Calculated properties

Within PBEsol, InGa2P3 (C222) (remark: doubtful) is found to have an E_form of -0.32 eV/atom.

Hf₂CSe₂ (I4/mmm) was studied in r²SCAN+D3(BJ) (remark: doubtful), where its N(E) within ~0.2 eV of EF equals 0.061 states/eV per atom.

ReW₃S₄Se₄ (P3m1) (pressure: 4 GPa) was studied in PBEsol, where its calculated band gap equals 0.00 eV.

Au₂ClBr (I4₁md) ((001) biaxial strain, ε∥ = -3.6%, ε⊥ = 0) was studied in PBE0@PBE, where its calculated lowest direct band-gap energy E_dir equals 3.301 eV.

Within PBE, WO₃ (Im-3) (+3.6% [001]/[110] shear strain) is found to have an E(ε) − E(0) of 3.864 meV/atom and a τ_shear of 2.464 GPa.

SnIn₂CuAu₄ (Pmm2) (pressure: 12 GPa) was studied in PBE+D3(BJ), where its N(E) within ~0.2 eV of EF equals 0.319 states/eV per atom.

Within rSCAN, SnZrPb₂O₆ (P4/mmm) (remark: doubtful: it includes the strain energy of another functional's geometry) is found to have an E_form of -2.17 eV/atom.

Within revPBE+D3(BJ), Sn₃GeSi₂N₈ (Pm) (biaxial ε∥ = +0.5%, (100) plane) is found to have an electron band mass of 0.24 mₑ.

Within PBEsol, CsNaMgSe2 (P-4m2) is found to have a cell volume per atom of 31.8 Å³/atom.

L12 NiPt3 (Pm-3m) (-3.6% biaxial strain in the (110) plane) was studied in PBE, where its cell volume per atom equals 14.2 Å³/atom.

Within RPBE, Fe₄LaP₁₂ (Im-3) is found to have a N(E) within ~0.4 eV of EF of 0.307 states/eV per atom.

L12 Pd₃Ni was studied in rev-vdW-DF2 (remark: without LO-TO splitting), where its maximum zone-center phonon frequency (no LO-TO splitting) equals 234 cm^-1.

In experiments on WP (Pnma) at ambient pressure, the volume is 14.39 Å³/atom (diffraction). WP (P6₃/mmc) (pressure: 10 GPa) was studied in AM05, where its cell volume per atom equals 13.6 Å³/atom.

Rh₅Ti₃ (Pbam) (+2.25% [100]/[001] shear strain) was studied in PBE, where its N(E) within ~0.4 eV of EF equals 0.542 states/eV per atom, its E(ε) − E(0) equals 2.252 meV/atom and its τ_shear equals 2.183 GPa.

Within PBEsol, PdPt₂Ge₂ (Amm2) (pressure: 2.5 GPa) is found to have a N(E) within ~0.2 eV of EF of 0.381 states/eV per atom.

Pt₂HfTe₆ (C2/m) was studied in optB86b-vdW (remark: doubtful: it includes the strain energy of another functional's geometry), where its E_form equals -0.44 eV/atom.